First-principles data

Task: estimate the HSE06 result for a nanosheet of 1T-HfSe2 [P-3m1, no. 164] (number of layers: 4).
Answer: CBM depth below vacuum 4.90 eV

Q: What does PBE+D3(BJ) give for a nanosheet of tetragonal FeTe (1 ML)?
A: The work function Φ is 4.25 eV.
When FeTe (P4/nmm) is measured, the work function is 4.43 eV (film, 10 layers, (001) face, UPS).

Task: estimate the PBE result for AgCrSe2 [R3m, no. 160] ((0001) biaxial strain, ε∥ = +1%).
Answer: highest spin magnetic moment among all atomic sites 2.855 μ_B
Experiment gives AgCrSe2 (R3m) an ordered moment of 2.53 μB (for Cr, at 1.5 K, by neutron diffraction, on a powder).

Q: What does HSE06 give for α-cristobalite SiO2 [P43212, no. 96]?
A: The calculated lowest direct bandgap is 7.362 eV.
Measurements on SiO2 (P42/mnm) find an optical gap of 8.75 eV (single crystal, 290 K, optical absorption threshold).

Q: What does PBEsol give for Zr3NbW2N6 [Cm, no. 8]?
A: The mean density of states in a window of roughly ±0.4 eV centred on EF is 0.383 states/eV per atom.

Task: estimate the r²SCAN result for Al3PAs2(100) surface [I-4m2, no. 119] (6.0 Å thick).
Answer: ionisation energy 5.64 eV

Q: What does r²SCAN give for A-type Sc2O3(0001) surface (11.1 Å thick)?
A: The ionisation energy is 7.31 eV.

Task: estimate the r²SCAN result for ordered Sn0.5Si0.5O2(100) surface [Pmn21, no. 31] (5.9 Å thick).
Answer: CBM depth below vacuum 5.84 eV

Task: estimate the PBEsol result for TiNbAlC(11-20) surface [P-3m1, no. 164] (6.1 Å thick).
Answer: average nearest-neighbor distance 2.213 Å, separation of the film's two opposite outermost atomic planes 4.604 Å and shortest interatomic contact 1.977 Å

Task: estimate the LDA result for ordered Hf0.5Ti0.5N(11-20) surface [P-6m2, no. 187] (9.0 Å thick).
Answer: calculated band-gap energy 0.00 eV

Q: What does SevenNet-0 (machine-learned potential) give for BaTaO3 [Pm-3m, no. 221]?
A: The bulk modulus B0 is 169 GPa.

Task: estimate the r2SCAN+D3(BJ) result for thorite (ThSiO4).
Answer: relative permittivity εr (electronic contribution, averaged over directions) 3.509, polarization-averaged long-wavelength refractive index 1.873 and extraordinary minus ordinary refractive index 0.056
When it is measured, the refractive index is 1.8 (thorite, at 589 nm, anisotropic crystal).